DFT results

CaN$_{6}$ in Fddd, biaxially strained by -3.6% in the (100) plane by r²SCAN -> volume 12.6 Å³ per atom
zinc-blende BeS in F$\bar{4}$3m by vdW-DF3-opt2 -> volume 14.3 Å³ per atom
Ti2NiAl3 in R-3m by GGA-PBEsol -> volume 14.6 Å³ per atom
AgTePSe in R3m by r²SCAN -> volume 27.6 Å³ per atom
Nb$_{3}$Cr$_{2}$Mo$_{3}$ in Immm by HSE -> volume 15.3 Å³ per atom
Ir$_{2}$Co$_{8}$CuNi in C2 by PET-OMat-S (machine-learned potential) -> volume 11.7 Å³ per atom
CrBrI$_{2}$ in Cmcm by r²SCAN+rVV10 (remark: not the ground state) -> volume 33.1 Å³ per atom
FeCo$_{3}$Ni$_{3}$ in Cm by MACE-MPA-0 (machine-learned potential) -> volume 11.1 Å³ per atom
Sn3Be2Se3Te2 in R3m, at 4 GPa by MS-PBEl -> volume 22.7 Å³ per atom
TiVNi$_{2}$Si$_{4}$ in P4/mmm, P4/mmm configuration, 33% heteroatomic pairs by GGA-PBEsol -> volume 12.1 Å³ per atom
HBr phase III, biaxially strained by -2.4% in the (001) plane by rev-vdW-DF2 -> volume 21.2 Å³ per atom; vs measured: unstrained HBr (Cmc21): volume = 23.36 Å³/atom (diffraction)
Sn$_{2}$TiO$_{4}$ in P4$_{2}$/mbc, uniaxial [110] strain of -3% by GGA-PBEsol -> volume 14.9 Å³ per atom
GaPO$_{4}$ in P6$_{2}$22 by HSE -> volume 15.1 Å³ per atom; vs measured: GaPO4 (P3121): volume = 12.60 Å³/atom (173 K, diffraction)
AgInSeTe in R3m, biaxially strained by -1.2% in the (0001) plane by TM -> volume 30.4 Å³ per atom
CaTl$_{2}$As$_{2}$ in P6$_{3}$/mmc by r²SCAN -> volume 28.5 Å³ per atom
CsInBiH in P3m1, biaxially strained by -1% in the (0001) plane by BLYP -> volume 37.5 Å³ per atom
ScTi5N6 in C2/m, at 4 GPa by GFN1-xTB (tight binding) -> volume 9.1 Å³ per atom
LuPt2Al2 in P4/nmm by SG4 -> volume 17.5 Å³ per atom
Fe$_{2}$C in I4/mcm, at 4 gigapascals by PET-OMat-S (machine-learned potential) -> volume 8.6 Å³ per atom
La2NiSnO6 in P4/mmm by PET-OMat-S (machine-learned potential) -> volume 13.1 Å³ per atom
Ta7Co6 in R-3m, at 1.5 GPa by GGA-PBEsol -> volume 13.8 Å³ per atom
HfZrTi$_{2}$Nb$_{4}$Ge$_{4}$ in Amm2, uniaxial [100] strain of +1% by r²SCAN -> volume 17.8 Å³ per atom
Rb$_{2}$CuPo$_{2}$ in Ibam by GGA-PBEsol -> volume 38.7 Å³ per atom
SbAs$_{3}$Te$_{6}$ in P2$_{1}$/m by GGA-PBEsol (remark: doubtful: it relaxed to a cell whose proportions differ from the given one's by over 8%) -> volume 29.7 Å³ per atom